Within PBE, antifluorite potassium hexachloroplatinate is found to have a volume per atom of 28 Å^3/atom. Experiment gives it a volume of 25.69 Å³/atom (293 K, diffraction).
Within r²SCAN, the (110) surface of HfZrO4 in I41/a (5.4 Å film) is found to have an E_vac − E_VBM of 5.6 eV.
The (11-20) surface of InGaAlP3 in P3m1 (5.9 Å film) was studied in PBE, where its E_vac − E_VBM equals 5.4 eV.
Within vdW-DF2, a (110) slab of chalcopyrite In₀.₅Ga₀.₅P (d_slab = 6.0 Å) is found to have a computed E_g^dir of 0.916 eV. Experimentally, bulk In0.5Ga0.5P (alloy, F-43m) has a band gap of 1.9 eV (298 K, direct, random alloy (disordered Ga/In)).
Si_{Ge} in Cu₂CeGe₂ in I4/mmm, No. 139 (1 out of 10) was studied in PBE, where its net spin magnetization integrated over the cell equals 3.084 Bohr magnetons and its highest spin moment of any atom equals 0.597 Bohr magnetons.
A free-standing 2D crystal of ordered W₀.₅Mo₀.₅Te₂ (at an in-plane biaxial strain of +0.8%) was studied in HSE06, where its computed largest gap near E_F equals 1.489 eV and its computed energy of the lowest unoccupied state relative to the highest occupied state equals 1.489 eV.
Within r²SCAN, neutral Ta_{Nb} (next to 6 N) in Nb₂TaCN₂ in P3m1, No. 156 (24 atoms/cell) is found to have an average displacement of first-nearest-neighbor atoms away from the defect site of -0.013 angstrom and a maximum displacement of a host atom from its unrelaxed position of 0.014 angstrom.
Neutral Liᵢ in magnesium silicon arsenide in R-3m, No. 166 (52-atom host supercell, chemical potentials taken from the elemental phases) was studied in SevenNet-0 (machine-learned potential), where its formation energy E_f equals 0.3 eV.